When GeSi2O6 (C222) (at 6 GPa) is calculated with PBE0, the theoretical energy band gap is 7.30 eV.

When GaB5N3P3 (P-6m2) (at 1.5 GPa) is calculated with HSE06@PBE, the theoretical energy band gap is 0.90 eV.

We ran DFT-PBEsol on VMg$_{14}$Na (P$\bar{6}$m2) (-0.8% biaxial strain in the (0001) plane) and found that its theoretical energy band gap is 0.00 eV.

When a sheet of SnSb$_{2}$Te$_{4}$ is calculated with DFT-PBEsol, the theoretical energy band gap is 0.62 eV.

We ran HSE06@PBE on B2 CsBr (at 4 GPa) and found that its theoretical energy band gap is 5.78 eV. When CsBr (Pm-3m) at ambient pressure is measured, the band gap is 7.3 eV.

We ran GW (G0W0 from PBE) on baddeleyite-type TiO$_{2}$ (P2$_{1}$/c) and found that its theoretical energy band gap is 3.58 eV. As measured, TiO2 (phase not stated) has a band gap of 3.0 eV (bulk).

We ran DFT-PBEsol on BaAl4Si3 (P4/mmm) (on the lattice of BaMg4Si3) and found that its theoretical energy band gap is 0.00 eV.

We ran HSE06@PBE on Sb$_{2}$AsPO$_{10}$ (C2) (-0.75% uniaxial strain along [001]) and found that its theoretical energy band gap is 3.90 eV.

When TiSiC2 (P3m1) (P3m1 order with 25% unlike pairs) is calculated with DFT-HSE06, the theoretical energy band gap is 1.66 eV.

We ran HSE06@PBE on AlGa$_{2}$N$_{3}$ (P3m1) (at 16 GPa) and found that its theoretical energy band gap is 4.25 eV. In experiments on AlGa2N3 (alloy, P63mc), the band gap is 4.09 eV (film, photoluminescence peak).

When AlAgPd$_{2}$Li$_{4}$ (R$\bar{3}$m) (on the lattice of Li4Au2AgAl) is calculated with DFT-PBEsol, the theoretical energy band gap is 0.00 eV.

When CdGa2S4 (Fd-3m) is calculated with DFT (LDA), the theoretical energy band gap is 1.25 eV. Measurements on CdGa2S4 (I-4) find a band gap of 3.44 eV (single crystal, photoelectric measurements).

We ran GW (G0W0 from PBE) on Al$_{2}$S$_{3}$ (P$\bar{3}$m1) and found that its theoretical energy band gap is 2.05 eV. As measured, Al2S3 (P61) has a band gap of 4.1 eV.

When AlIn$_{5}$N$_{6}$ (R3) is calculated with DFT-HSE06, the theoretical energy band gap is 1.29 eV.

We ran DFT-PBEsol on MoWSe$_{3}$Te (P3m1) and found that its theoretical energy band gap is 0.73 eV.

We ran DFT-PBE on ceria (CeO$_{2}$) (Fm$\bar{3}$m) and found that its theoretical energy band gap is 2.08 eV. In experiments on it, the band gap is 3.23 eV (fluorite, diffuse reflectance).

We ran DFT-HSE06 on Al1 Ga1 In2 N4 (P3m1, no. 156) (at a pressure of 3 GPa) and found that its theoretical energy band gap is 1.58 eV.

When AlInCu$_{2}$O$_{4}$ (C2/m) is calculated with GLLB-SC, the theoretical energy band gap is 2.36 eV.

We ran HSE06@PBE on a sheet of Bi$_{2}$Se$_{2}$Te and found that its theoretical energy band gap is 1.61 eV.

We ran RPBE on In2GaN3 (Imm2) and found that its theoretical energy band gap is 0.00 eV.

We ran DFT-r2SCAN on CdSe (P63mc) (on the lattice of CdS) and found that its theoretical energy band gap is 1.48 eV. As measured, unstrained CdSe (P63mc) has a band gap of 1.74 eV (300 K).

We ran HSE06@PBE on alpha-MoO$_{3}$ (Pnma) and found that its theoretical energy band gap is 3.35 eV. In experiments on it, the optical gap is 3.1 eV (α, orthorhombic, powder, 298 K, approximate, UV-Vis diffuse reflectance).

We ran r2SCAN+D3(BJ) on a sheet of SnSSe (+3% biaxial strain in its plane) and found that its theoretical energy band gap is 1.47 eV.

We ran PBE0@PBE on ZnCdSiTe$_{4}$ (C2) and found that its theoretical energy band gap is 2.77 eV.